formula; space group; system; theory; remark; volume [Å3/atom]; lab value
Bi2S2Te; C2/m; uniaxial strain ∥ [100]: +1.5%; HSE06+D3(BJ); -; 27.3; -
MgGa2S2Te2; C2; -; PBEsol; -; 26.5; -
germanium(IV) oxide; Pna21; -; PBEsol+D3; -; 13.9; GeO2 (P42/mnm): volume 9.21 Å³/atom (diffraction)
ordered Sc0.25Ga0.25Al0.5N; Cmmm; 8 GPa; r2SCAN+rVV10; -; 9.1; -
Au2GeSTe2; P3m1; -; LDA; -; 21.1; -
ordered ZnSiP0.5As1.5; C2; -; WC; -; 21.1; -
Al2S2Te; I41md; -; r2SCAN+D4; -; 25.2; -
NiPdCaP2; I-4m2; -; PBEsol; -; 15.1; -
indium(II) selenide; Pnnm; -; r2SCAN; -; 27.7; -
Na4Au2PBi; Amm2; -; TPSS; -; 24.7; -
CuRhAg2; P4mm; -; PBEsol; -; 14.5; -
Ag2MgSiSe4; I-42m; -; BEEF-vdW; -; 26.4; -
Ag5Ba; P6/mmm; -; r2SCAN+SOC; -; 22.7; volume 22.42 Å³/atom (diffraction)
Pd5Co; Cmmm; -; EAM (force field); -; 14.2; -
CuAuZr4; Cmmm; -; MACE-MPA-0 (machine-learned potential); -; 20.4; -
Zn3Co; I4/mmm; -; r2SCAN; doubtful: a missing or small moment may come from starting with too little spin, or none; 12.4; -
LuSeF; P4/nmm; -; mBEEF; -; 16.7; -
AlNaSbH; P63mc; -; CAM-B3LYP; -; 22.4; -
B3NP2; Imm2; uniaxial strain ∥ [001]: +2.4%; PET-OMAD-S (machine-learned potential); -; 9.6; -
ZrTiAl6; P4/mmm; -; MACE-MPA-0 (machine-learned potential); -; 16.4; -
Fe4Al3; I4/mmm; +4.5% uniaxial strain along [001]; MEAM (force field); -; 12.7; -
CuAg2; P63/mmc; -; AM05; -; 15.0; -
InAg2Ca; Fm-3m; 4.5 GPa; r2SCAN; -; 20.2; -
AuLaO; P4/nmm; -; vdW-DF; -; 22.0; -